Q: What does r²SCAN give for monoclinic rubidium gold copper selenide (Rb₂AuCuSe₂) (C2/m) (+2% strain along [100], no Poisson relaxation)?
A: The strain energy is 1.428 meV atom⁻¹ and the σ_uniaxial (tensile > 0) is 0.642 GPa.

Task: estimate the PET-OMat-S (machine-learned potential) result for trigonal ordered GaP₀.₅Sb₀.₅ (P3m1) (uniaxial [11̄00] strain of +0.5%).
Answer: average volume per atom 25.4 A^3/atom

As measured, unstrained SnFe3 (P63/mmc) has a volume of 13.98 Å³/atom (diffraction).
Q: What does HSE06 give for hexagonal SnFe₃ (-1.2% biaxial strain parallel to (0001))?
A: The average volume per atom is 14.6 A^3/atom.

Task: estimate the LDA result for orthorhombic Ti₂TaMo₃ intermetallic (Cmmm).
Answer: average volume per atom 15.3 A^3/atom

Q: What does optB88-vdW give for monoclinic PbCdSr₄P₂As₂ (Pm)?
A: The hole effective mass (harmonic mean over directions) is 0.274 m_0.

Task: estimate the PBE0-1/3 result for InAl3P4 (P-4m2) (at 2 GPa).
Answer: calculated smallest valence-to-conduction band gap at the same k-point 3.360 eV

Task: estimate the r2SCAN+D3(BJ)-ATM result for cubic ZrIn₆ intermetallic (Fm3̄m).
Answer: DOS within ~0.2 eV of EF 0.493 states/eV per atom

Q: What does r²SCAN give for monoclinic lanthanum yttrium selenide (LaYSe₄) (C2/m) (remark: doubtful: the cell and its end members may not have kept one structure)?
A: The alloy formation enthalpy from the C2/m parent compounds LaSe₂ and YSe₂ is 11.43 meV atom⁻¹.

Q: What does HSE06 give for IrCu2 (P-62m)?
A: The heat of formation is 0.25 eV per atom.

In the lab, Cu3Sn (ε) shows a formation enthalpy of -30 kJ/mol.
Q: What does TPSS give for Cu3Sn (Pm-3m)?
A: The heat of formation is 0.01 eV per atom.

Task: estimate the WC result for orthorhombic Hf₅Mo intermetallic (Cmmm).
Answer: DOS within ~0.2 eV of EF 1.064 states/eV per atom

Task: estimate the r²SCAN result for monoclinic barium radium palladium oxide (BaRaPdO₃) (C2/c).
Answer: volumetric mass density 7.875 g/cc, mean distance to the closest neighbouring atom 2.278 Å, lattice parameter a 5.698 Å, unit cell dimension b 13.47 Å, c 5.698 Å and lattice parameter β (conventional cell) 92.90 deg

Q: What does TPSSh give for Cd5S2Se3 (Imm2)?
A: The calculated bandgap is 1.50 eV.

Measurements on Ta2O5 (phase not stated) find a refractive index of 2.28 (at 400 nm).
Q: What does HSE06+BSE give for monoclinic tantalum oxide (Ta₂O₅) (C2/m)?
A: The energy of the first bright exciton is 3.614 eV and the refractive index n at 589 nm with electron-hole interaction is 2.166.

Task: estimate the DD-RSH-CAM result for Ca3VN3 (Cmcm).
Answer: calculated bandgap 2.44 eV

Task: estimate the PET-OMat-S (machine-learned potential) result for tetragonal Ti₄PtPd intermetallic (P4/mmm).
Answer: single-crystal elastic constant C44 79.53 GPa, Poisson's ratio (Voigt–Reuss–Hill average) 0.321, longitudinal sound speed in the polycrystalline material 5.074 km s⁻¹, transverse acoustic velocity vT in polycrystalline form 2.607 km s⁻¹ and Debye temperature from elastic constants 344.2 K

Task: estimate the PET-OMAD-S (machine-learned potential) result for AgGaCl3Br (P1).
Answer: bulk modulus B0 5 GPa

Task: estimate the PBEsol result for orthorhombic molybdenum titanium carbide (Mo₃TiC₄) (Cmmm).
Answer: volumetric mass density 7.929 g/cc, mean distance to the closest neighbouring atom 2.150 Å, lattice parameter a 6.108 Å, unit cell dimension b 8.626 Å, c 3.051 Å and mean Mo-site bond distance (CN = 6) 2.163 Å

Q: What does SOGGA11 give for SiSn (P-6m2) (+0.8% biaxial strain in the (0001) plane)?
A: The average volume per atom is 27.4 A^3/atom.

Task: estimate the r²SCAN result for orthorhombic FeTeSe (Pmn2₁).
Answer: lowest optical phonon frequency at Γ (imaginary shown as negative) 125.3 cm-1, average lattice thermal conductivity at 300 K 16.32 W/(m K) and isotropic average of the lattice thermal conductivity tensor at 300 K in the absence of isotopic disorder 17.86 W/(m K)

Q: What does MACE-MPA-0 (machine-learned potential) give for hexagonal tantalum titanium nitride (TaTi₂N₃) (P6₃mc)?
A: The average volume per atom is 12.1 A^3/atom.

Task: estimate the HSE06 result for A15 SnMo₃ (-0.8% biaxial strain parallel to (110)).
Answer: DOS within ~0.2 eV of EF 0.472 states/eV per atom, strain energy 2.773 meV atom⁻¹ and mean in-plane normal stress in the tension-positive convention -3.409 GPa

Task: estimate the HSE06 result for orthorhombic Si₂CGe (Pmn2₁) (uniaxial [010] strain of -1.2%).
Answer: DOS within ~0.2 eV of EF 0.126 states/eV per atom

Task: estimate the HSE06 result for monoclinic VSrP₂O₈ (C2/m).
Answer: average volume per atom 12.8 A^3/atom

Task: estimate the AM05 result for tetragonal strontium platinum silicide (SrPtSi₃) (I4mm).
Answer: DOS within ~0.2 eV of EF 0.298 states/eV per atom

Task: estimate the PBEsol result for trigonal PdAuNiSn intermetallic (P3m1) (using the InAuNiSn cell parameters).
Answer: ρ(300 K) 18.5 uOhm cm

Task: estimate the PBEsol result for tetragonal Lu₂ZrRh intermetallic (P4/mmm).
Answer: lowest optical phonon frequency at Γ (imaginary shown as negative) 71.85 cm-1

Q: What does r²SCAN give for monoclinic TiAl₅ intermetallic (C2/m) (remark: without LO-TO splitting)?
A: The maximum zone-center phonon frequency (no LO-TO splitting) is 351 cm-1.

Task: estimate the r²SCAN result for tetragonal Ti₄IrAg intermetallic (P4/mmm) (at p = 2 GPa).
Answer: volume strain εV -1.325 %

Q: What does r2SCAN+D3(BJ) give for monoclinic indium telluride (In₂Te₅) (C2/m)?
A: The lattice parameter a is 13.64 Å, the unit cell dimension b is 4.330 Å, the c is 10.00 Å, the volumetric mass density is 5.914 g/cc, the mean distance to the closest neighbouring atom is 2.815 Å and the lattice parameter β (conventional cell) is 124.4 deg.

Q: What does LDA give for KBrF2 (P63/mmc) (remark: doubtful: it includes the strain energy of another functional's geometry)?
A: The heat of formation is -2.02 eV per atom.

Task: estimate the LDA result for cubic strontium gold arsenide (Sr₂AuAs) (Fm3̄m) (using the Ba₂AuAs cell parameters) (remark: without LO-TO splitting).
Answer: maximum zone-center phonon frequency (no LO-TO splitting) 108 cm-1